Task: estimate the GGA-PBE result for LaHg2 [P6/mmm] (-3% biaxial strain in the (0001) plane).
Answer: lattice parameter along the a axis 4.933 angstrom, length of lattice vector c 3.768 angstrom, calculated density 11.30 g/cm³, mean nearest-neighbour (NN) spacing 3.037 angstrom, shortest La–X distance (X in the first shell) 3.415 angstrom and longest La bond length in the first coordination shell 3.768 angstrom
Experiment gives unstrained LaHg2 (AlB2 type, P6/mmm) a = 4.948, c = 3.633 Å (structure type tentative, X-ray diffraction).

Task: estimate the GGA-PBEsol result for Cr4CN3 [Pm-3m] (at 7.5 GPa).
Answer: lattice parameter along the a axis 4.012 angstrom, calculated density 6.739 g/cm³, mean nearest-neighbour (NN) spacing 2.006 angstrom and Cr-site bond length averaged over the 6 nearest neighbours 2.006 angstrom

Task: estimate the GGA-PBE result for Ag3CuCl2Br2 [R-3m] (at 1 GPa).
Answer: lattice parameter along the a axis 3.904 angstrom, length of lattice vector c 39.20 angstrom, calculated density 5.949 g/cm³ and mean nearest-neighbour (NN) spacing 2.754 angstrom

Q: What does GGA-PBE give for trigonal Co₂Ag₂AlAs (cobalt silver aluminum arsenide) [P3m1, No. 156] (+3% uniaxial deformation along [0001])?
A: The lattice parameter along the a axis is 4.017 angstrom, the length of lattice vector c is 6.713 angstrom, the calculated density is 7.708 g/cm³, the mean nearest-neighbour (NN) spacing is 2.442 angstrom, the shortest Al–X distance (X in the first shell) is 2.323 angstrom and the longest Al bond length in the first coordination shell is 2.323 angstrom.

Q: What does GGA-PBEsol give for trigonal In₂AlAs₃ (indium aluminum arsenide) [P3m1, No. 156]?
A: The lattice parameter along the a axis is 4.204 angstrom, the length of lattice vector c is 10.30 angstrom, the calculated density is 5.072 g/cm³, the mean nearest-neighbour (NN) spacing is 2.540 angstrom, the shortest In–X distance (X in the first shell) is 2.600 angstrom and the longest In bond length in the first coordination shell is 2.639 angstrom.

Task: estimate the GGA-PBE result for orthorhombic Pt₂NiGe₂ (platinum nickel germanide) [Amm2, No. 38] (2.5 GPa).
Answer: lattice parameter along the a axis 7.508 angstrom, length of lattice vector b 3.430 angstrom, length of lattice vector c 11.89 angstrom, calculated density 12.88 g/cm³, mean nearest-neighbour (NN) spacing 2.489 angstrom and shortest Ge–X distance (X in the first shell) 2.443 angstrom

Task: estimate the rev-vdW-DF2 result for monoclinic Sn₂Ge₂SSe₃ [Pm, No. 6].
Answer: lattice parameter along the a axis 4.414 angstrom, length of lattice vector b 3.990 angstrom, length of lattice vector c 11.26 angstrom, calculated density 5.459 g/cm³, mean nearest-neighbour (NN) spacing 2.639 angstrom and β (conventional cell) 90.23 °

Task: estimate the GGA-PBE result for AgCuS2 [P21/c] (-2.4% biaxial strain in the (001) plane).
Answer: lattice parameter along the a axis 5.444 angstrom, length of lattice vector b 4.650 angstrom, length of lattice vector c 6.247 angstrom, calculated density 5.035 g/cm³, mean nearest-neighbour (NN) spacing 2.320 angstrom and shortest Ag–X distance (X in the first shell) 2.446 angstrom

Q: What does GGA-PBEsol give for In2AsSb [P-4m2] (+1% biaxial strain in the (001) plane)?
A: The lattice parameter along the a axis is 4.510 angstrom, the length of lattice vector c is 6.220 angstrom, the calculated density is 5.595 g/cm³, the mean nearest-neighbour (NN) spacing is 2.711 angstrom, the shortest Sb–X distance (X in the first shell) is 2.800 angstrom and the longest Sb bond length in the first coordination shell is 2.800 angstrom.

Task: estimate the GGA-PBEsol result for monoclinic LiCrS₂ (lithium chromium sulfide) [C2/m, No. 12] (+0.5% uniaxial deformation along [001]).
Answer: lattice parameter along the a axis 5.812 angstrom, length of lattice vector b 3.440 angstrom, length of lattice vector c 5.987 angstrom, calculated density 3.414 g/cm³, mean nearest-neighbour (NN) spacing 2.419 angstrom and shortest Li–X distance (X in the first shell) 2.544 angstrom
Experimentally, unstrained LiCrS2 (ordered NiAs type, P-3m1) has a density of 3.26 g/cm³ (X-ray density, X-ray diffraction).

Q: What does GGA-PBEsol give for wurtzite-derived ZnSiN₂ (+1.5% uniaxial deformation along [100])?
A: The lattice parameter along the a axis is 5.319 angstrom, the length of lattice vector b is 6.209 angstrom, the length of lattice vector c is 5.019 angstrom, the calculated density is 4.868 g/cm³, the mean nearest-neighbour (NN) spacing is 1.818 angstrom and the shortest Zn–X distance (X in the first shell) is 2.022 angstrom.
Measurements on ZnSiN2 (Pna21) find a = 5.246, b = 6.28, c = 5.022 Å (powder XRD, on the paper's own axes).

Q: What does rev-vdW-DF2 give for trigonal W₂Mo₂SeTe₇ [P3m1, No. 156] ((0001) biaxial strain, ε = +1%)?
A: The lattice parameter along the a axis is 3.552 angstrom, the length of lattice vector c is 27.83 angstrom, the calculated density is 8.366 g/cm³, the mean nearest-neighbour (NN) spacing is 2.716 angstrom, the shortest W–X distance (X in the first shell) is 2.591 angstrom and the longest W bond length in the first coordination shell is 2.752 angstrom.

Task: estimate the GGA-PBEsol result for GeSi4 [R3m] (+3% uniaxial strain along [0001]).
Answer: lattice parameter along the a axis 3.854 angstrom, length of lattice vector c 48.83 angstrom, calculated density 2.934 g/cm³, mean nearest-neighbour (NN) spacing 2.378 angstrom, shortest Si–X distance (X in the first shell) 2.371 angstrom and longest Si bond length in the first coordination shell 2.447 angstrom

Q: What does PBE+U give for tetragonal NaSrV₂F₁₁ (sodium strontium vanadium fluoride) [I4/m, No. 87]?
A: The lattice parameter along the a axis is 7.978 angstrom and the length of lattice vector c is 11.11 angstrom.

Task: estimate the GGA-PBE result for Ga5AlN6 [P31m].
Answer: lattice parameter along the a axis 5.546 angstrom, length of lattice vector c 5.210 angstrom, calculated density 5.498 g/cm³, mean nearest-neighbour (NN) spacing 1.940 angstrom, shortest N–X distance (X in the first shell) 1.905 angstrom and longest N bond length in the first coordination shell 1.978 angstrom

Task: estimate the GGA-PBEsol result for trigonal InGaAl₄P₆ (indium gallium aluminum phosphide) [P3m1, No. 156].
Answer: lattice parameter along the a axis 3.910 angstrom, length of lattice vector c 19.17 angstrom, calculated density 3.129 g/cm³ and mean nearest-neighbour (NN) spacing 2.373 angstrom

Q: What does GGA-PBEsol give for trigonal Ce₂ZrO₆ (cerium zirconium oxide) [P3̄m1, No. 164]?
A: The lattice parameter along the a axis is 3.757 angstrom, the length of lattice vector c is 9.083 angstrom, the calculated density is 6.991 g/cm³ and the mean nearest-neighbour (NN) spacing is 2.242 angstrom.

Task: estimate the GGA-PBEsol result for FeSn2 [Fmmm].
Answer: lattice parameter along the a axis 5.250 angstrom, length of lattice vector b 9.096 angstrom, length of lattice vector c 9.114 angstrom, calculated density 8.951 g/cm³, mean nearest-neighbour (NN) spacing 2.705 angstrom and shortest Fe–X distance (X in the first shell) 2.625 angstrom

Task: estimate the GGA-PBE result for Ir2CoNi5Si8 [Pm] (-1% uniaxial strain along [010]).
Answer: lattice parameter along the a axis 5.282 angstrom, length of lattice vector b 3.305 angstrom, length of lattice vector c 11.74 angstrom, calculated density 7.792 g/cm³, mean nearest-neighbour (NN) spacing 2.309 angstrom and shortest Co–X distance (X in the first shell) 2.259 angstrom

Task: estimate the GGA-PBE result for a nanosheet of GeSe.
Answer: lattice parameter along the a axis 3.978 angstrom, length of lattice vector b 4.243 angstrom, mean nearest-neighbour (NN) spacing 2.539 angstrom, vertical distance between the top and bottom atoms 2.617 angstrom, shortest Se–X distance (X in the first shell) 2.539 angstrom and longest Se bond length in the first coordination shell 2.666 angstrom

Task: estimate the r²SCAN result for Mg2Cd2ZnHgTe6 [P1] (C2 order with 75% unlike pairs).
Answer: lattice parameter along the a axis 6.461 angstrom, length of lattice vector b 6.466 angstrom, length of lattice vector c 10.18 angstrom, calculated density 5.375 g/cm³ and mean nearest-neighbour (NN) spacing 2.750 angstrom

Q: What does r²SCAN give for monoclinic In₅GaAl₂N₈ (indium gallium aluminum nitride) [Cm, No. 8] ((001) biaxial strain, ε = -1.2%)?
A: The lattice parameter along the a axis is 22.39 angstrom, the length of lattice vector b is 3.332 angstrom, the length of lattice vector c is 5.950 angstrom, the calculated density is 6.252 g/cm³, the mean nearest-neighbour (NN) spacing is 1.992 angstrom and the shortest In–X distance (X in the first shell) is 2.091 angstrom.

Task: estimate the GGA-PBEsol result for hexagonal Ce-Au-Sn compound CeAuSn [P6₃mc, No. 186] (+2% uniaxial deformation along [0001]).
Answer: lattice parameter along the a axis 4.711 angstrom, length of lattice vector c 7.551 angstrom, calculated density 10.43 g/cm³, mean nearest-neighbour (NN) spacing 2.886 angstrom, shortest Ce–X distance (X in the first shell) 3.058 angstrom and longest Ce bond length in the first coordination shell 3.775 angstrom
When unstrained CeAuSn (P63mc) is measured, a = 4.727, c = 7.716 Å (diffraction).

Task: estimate the r²SCAN result for tetragonal InZnBiS₄ (indium zinc bismuth sulfide) [I4̄, No. 82] (0.5 GPa).
Answer: lattice parameter along the a axis 5.491 angstrom, length of lattice vector c 12.09 angstrom, calculated density 4.716 g/cm³, mean nearest-neighbour (NN) spacing 2.420 angstrom and In-site bond length averaged over the 4 nearest neighbours 2.481 angstrom

Q: What does GGA-PBEsol give for In7AlAs3Sb5 [P3m1]?
A: The lattice parameter along the a axis is 4.452 angstrom, the length of lattice vector c is 29.32 angstrom, the calculated density is 5.492 g/cm³ and the mean nearest-neighbour (NN) spacing is 2.695 angstrom.

Task: estimate the LDA result for tetragonal NaBr₂F [P4/mmm, No. 123] (1.5 GPa).
Answer: lattice parameter along the a axis 3.414 angstrom, length of lattice vector c 7.141 angstrom, calculated density 4.026 g/cm³, mean nearest-neighbour (NN) spacing 2.369 angstrom, shortest Br–X distance (X in the first shell) 2.328 angstrom and longest Br bond length in the first coordination shell 2.407 angstrom

Task: estimate the PBE+D3(BJ) result for tetragonal CdHgBr₂I₂ [P4̄m2, No. 115] (+1% uniaxial deformation along [110]).
Answer: lattice parameter along the a axis 4.323 angstrom, length of lattice vector c 11.80 angstrom, calculated density 5.475 g/cm³, mean nearest-neighbour (NN) spacing 2.742 angstrom, shortest Cd–X distance (X in the first shell) 2.804 angstrom and longest Cd bond length in the first coordination shell 2.804 angstrom

Task: estimate the GGA-PBEsol result for monoclinic Pb₃Sn₃S₅Se [Cm, No. 8] ((001) biaxial strain, ε = -3%).
Answer: lattice parameter along the a axis 13.37 angstrom, length of lattice vector b 4.019 angstrom, length of lattice vector c 11.80 angstrom, calculated density 6.870 g/cm³ and ε⊥ (normal to the (001) plane) 3.333 %

Task: estimate the r²SCAN result for WNbO4 [Cmmm] (at 10 GPa).
Answer: lattice parameter along the a axis 6.992 angstrom, length of lattice vector b 6.936 angstrom, length of lattice vector c 2.739 angstrom, calculated density 8.520 g/cm³, mean nearest-neighbour (NN) spacing 1.967 angstrom and W-site bond length averaged over the 6 nearest neighbours 1.998 angstrom

Task: estimate the GGA-PBE result for monoclinic TiRu₂IrO₈ (titanium ruthenium iridium oxide) [P2/m, No. 10].
Answer: lattice parameter along the a axis 4.558 angstrom, length of lattice vector b 3.112 angstrom, length of lattice vector c 9.124 angstrom, calculated density 7.316 g/cm³, mean nearest-neighbour (NN) spacing 1.976 angstrom and β (conventional cell) 90.00 °

Q: What does r²SCAN give for Mg4GeSiO8 [P3m1] (+1.6% uniaxial strain along [0001])?
A: The lattice parameter along the a axis is 5.933 angstrom, the length of lattice vector c is 4.933 angstrom, the calculated density is 3.599 g/cm³, the mean nearest-neighbour (NN) spacing is 1.808 angstrom, the shortest Si–X distance (X in the first shell) is 1.634 angstrom and the longest Si bond length in the first coordination shell is 1.658 angstrom.

Q: What does r²SCAN give for hexagonal Mg-Au-Ga compound MgAuGa [P6̄2m, No. 189]?
A: The lattice parameter along the a axis is 7.356 angstrom, the length of lattice vector c is 3.386 angstrom, the calculated density is 9.135 g/cm³, the mean nearest-neighbour (NN) spacing is 2.711 angstrom, the shortest Mg–X distance (X in the first shell) is 2.809 angstrom and the longest Mg bond length in the first coordination shell is 3.386 angstrom.
Experiment gives MgAuGa (P-62m) a = 7.368, c = 3.374 Å (296 K, diffraction).